Tl-2212 (Tl-2212) by hybrid DFT (HSE06) → lattice constant a 3.867 Å, lattice constant c 29.958 Å; vs experimental value: a = 3.85, c = 29.3 Å (tetragonal)
rock-salt RbI [Fm-3m], on the r2SCAN+rVV10 structure by DFT (r2SCAN) → high-frequency relative permittivity 2.70; vs experimental value: electronic permittivity 2.63 (NaCl type)
pyrochlore yttrium dititanate [Fd3̄m] by DFT (r2SCAN) → atomic volume 12 Å^3/atom; vs experimental value: volume 11.70 Å³/atom (293 K, diffraction)
ScSI [Pmmn] by r2SCAN+rVV10 → atomic volume 29 Å^3/atom